Calculated properties

When SnNbY in P4/nmm is calculated with PBEsol, the volume is 23 Å³/atom. When BS in P-3m1 is calculated with r²SCAN+D3(BJ), the volume is 14 Å³/atom. We ran r²SCAN on InSc2Y3N6 in C2/m (uniaxially strained by +3.6% along [010], zero transverse strain) (remark: without LO-TO splitting) and found that its highest zone-center phonon is 600 cm-1. When orthorhombic CuGeO3 in Pmma is calculated with MACE-MPA-0+D3(BJ) (machine-learned potential) (remark: not the ground state; without LO-TO splitting), the highest zone-center phonon is 707 cm-1. In experiments on it, the highest zone-centre phonon is 879 cm⁻¹ (Raman scattering). We ran PBEsol on Ag2CdPt in P-6m2 and found that its elastic constant C13 is 93.50 GPa, its elastic constant C33 is 205.4 GPa, its elastic constant C44 is 29.53 GPa, its Drude plasma energy (mean over directions) is 6.777 eV, its Drude plasma energy (in the basal plane) is 7.351 eV and its Drude plasma energy (along c) is 5.453 eV. We ran HISS+SOC on Ba2Ge3Si in P-6m2 and found that its density of states within about 0.2 eV of the Fermi level is 0.472 states/eV per atom. When AgCu2Sr2 in Immm is calculated with PET-OMAD-S (machine-learned potential), the volume is 23 Å³/atom. When NbIr3 in Pm-3m (+3% uniaxial strain along [111], other dimensions held) is calculated with LDA, the calculated band gap is 0.0 eV. When AuAlSrS3 in Cmcm is calculated with vdW-DF (remark: doubtful: it includes the strain energy of another functional's geometry), the formation energy is -1.2 eV/atom. When TaHf2W3 in P4/mmm is calculated with PET-OMat-S (machine-learned potential), the elastic constant C44 is 47.92 GPa, the Poisson's ratio (Hill average) is 0.391, the longitudinal speed of sound in a polycrystal is 3.769 km/s, the transverse speed of sound in a polycrystal is 1.595 km/s and the elastic Debye temperature is 204.5 K. When ZnMgSSe in P-4m2 (biaxially strained by +3% in the (001) plane, cell otherwise fixed) is calculated with r²SCAN+D4, the static dielectric constant is 8. We ran PET-OMat-S (machine-learned potential) on Ti2FeH2 in I4/mmm and found that its bulk modulus is 162 GPa. When ZnV2Te4 in C2/m is calculated with PBEsol, the magnetic moment is 0.6 μB/atom. We ran r²SCAN on NaAlPH in P63mc (at 10 GPa) and found that its static dielectric constant is 8. We ran PBEsol on Cu2AgPS4 in Pmn2_1 (+0.8% strain applied along the [010] axis) (remark: doubtful) and found that its static dielectric constant is 11. When RuTa5 in C2/m (+3% strain applied along the [010] axis) is calculated with r²SCAN, the volume is 17 Å³/atom. When hexagonal diamond Si in P6_3/mmc (biaxially strained by +2% in the (11-20) plane, cell otherwise fixed) is calculated with HSE06, the calculated smallest direct gap is 1.563 eV, the energy relative to the unstrained cell is 12.06 meV/atom and the mean in-plane stress, positive in tension is 4.609 GPa. In the lab, unstrained Si (Fd-3m) shows a smallest direct gap of 3.4 eV (300 K). We ran PBEsol on SrLiP in R-3m and found that its bulk modulus is 37 GPa. We ran ωB97X on Zn2Pb2S3Se in P3m1 and found that its calculated band gap is 5.5 eV. We ran HSE06 on Co2CaSiP in I4mm and found that its density of states within about 0.2 eV of the Fermi level is 0.218 states/eV per atom, its shear modulus (Hill average) is 111.6 GPa, its Young's modulus (Hill average) is 263.0 GPa, its elastic constant C11 is 293.9 GPa, its elastic constant C12 is 74.00 GPa and its elastic constant C13 is 77.44 GPa. When Ti2InC in P63/mmc (+3.6% biaxial strain in the (10-10) plane, other dimensions held) is calculated with r²SCAN, the density of states within about 0.2 eV of the Fermi level is 0.310 states/eV per atom and the mean in-plane stress, positive in tension is 10.08 GPa. We ran r²SCAN on Ga2Sc2Y3N7 in R-3m and found that its formation energy is -1.4 eV/atom. When Cu4YSi2 in I4/mmm is calculated with PET-OMat-S (machine-learned potential), the elastic constant C44 is 35.95 GPa, the Poisson's ratio (Hill average) is 0.349, the longitudinal speed of sound in a polycrystal is 4.977 km/s, the transverse speed of sound in a polycrystal is 2.396 km/s and the elastic Debye temperature is 331.2 K. When MnCaAs in P4/nmm (fixed BaMnAs cell) is calculated with LDA, the magnetic moment is 0.7 μB/atom.